Calculated properties

Q: What does r2SCAN give for rhombohedral InAlP₂ (R3̄m)?
A: The formation enthalpy is -0.22 eV/atom.

Q: What does PBE give for tetragonal MoPdSi₂ (P4/mmm)?
A: The average volume per atom is 14.2 Å3/atom.

Task: estimate the r2SCAN result for tetragonal NiSi₃P₄ (I4̄2m) ((001) biaxial strain, ε = -1%).
Answer: average volume per atom 17.1 Å3/atom
In experiments on unstrained NiSi3P4 (I-42m), the volume is 17.22 Å³/atom (diffraction).

Task: estimate the PET-MAD-S 1.6 (machine-learned potential) result for cubic rubidium (Im3̄m).
Answer: average volume per atom 93.7 Å3/atom
Experiment gives it a volume of 87.10 Å³/atom (5 K, diffraction).

Task: estimate the r2SCAN result for trigonal Ru₂CuNi (P3m1).
Answer: lowest q = 0 optical phonon frequency ν_opt (minus sign if imaginary) 101.3 cm-1

Q: What does PBE give for tetragonal CaCuO₂ (P4/mmm) (at a pressure of 20 GPa)?
A: The average volume per atom is 10.6 Å3/atom.

Q: What does PBE give for VTaN2 (Imm2) (on the lattice of VWN2)?
A: The theoretical E_gap is 0.00 eV.

Task: estimate the PBEsol on HSE06 bands+SOC result for tetragonal GaAlN₂ (P4/mmm) ((001) biaxial strain, ε = -2.4%) (remark: doubtful).
Answer: directionally averaged hole mobility at 300 K 71.49 cm²/(V s), mean mobility of holes parallel to the strained plane at 300 K 106.6 cm²/(V s) and p-type carrier mobility at 300 K, perpendicular to the plane of applied strain 1.263 cm²/(V s)
As measured, Al0.5Ga0.5N (alloy, wurtzite, P63mc) has a hole mobility of 2.7 cm²/(V s) (film, 2.2e+17 carriers per cm³, p-type, Mg-doped, on AlN/sapphire template).

Q: What does MACE-MPA-0 (machine-learned potential) give for half-Heusler HfPtGe ((110) biaxial strain, ε = +1%)?
A: The E_strain is 2.924 meV/atom and the ⟨σ_∥⟩ (tension positive) is 2.350 GPa.

Q: What does WC give for trigonal CaMg₂Bi₂ (P3̄m1)?
A: The theoretical E_gap is 0.52 eV.

Q: What does RPBE give for hexagonal lithium arsenide (P6₃/mmc) (+2% [0001] uniaxial strain)?
A: The average volume per atom is 17.3 Å3/atom.
As measured, unstrained Li3As (P63/mmc) has a volume of 16.27 Å³/atom (diffraction).

Task: estimate the PET-OMAD-S (machine-learned potential) result for cubic Ga₄SbAs₃ (P4̄3m).
Answer: H_V (empirical estimate) 5.392 GPa, aggregate compressional wave velocity V_P 4.472 km s⁻¹, polycrystalline transverse sound velocity 2.576 km s⁻¹ and Θ_D (elastic) 294.7 K

Q: What does PBEsol give for ScYGaN3 (P3m1)?
A: The Θ_D (elastic) is 545.5 K.

Q: What does PBEsol give for Ta2NbN3 (P-6m2) (remark: without LO-TO splitting)?
A: The highest phonon wavenumber at q = 0 (without LO–TO splitting) is 629 cm-1.

Task: estimate the revPBE result for δ′-niobium nitride (P6₃/mmc) ((0001) biaxial strain, ε = +2.4%).
Answer: mean density of states in a window of roughly ±0.2 eV centred on E_F 0.237 states/eV per atom and mean Fermi velocity ⟨v_F⟩ 4.811 10⁵ m/s

Task: estimate the LDA result for tetragonal HfTiB₂ (P4/mmm) (in the unit cell of HfTiC₂).
Answer: mean density of states in a window of roughly ±0.2 eV centred on E_F 0.498 states/eV per atom and mean Fermi velocity ⟨v_F⟩ 6.684 10⁵ m/s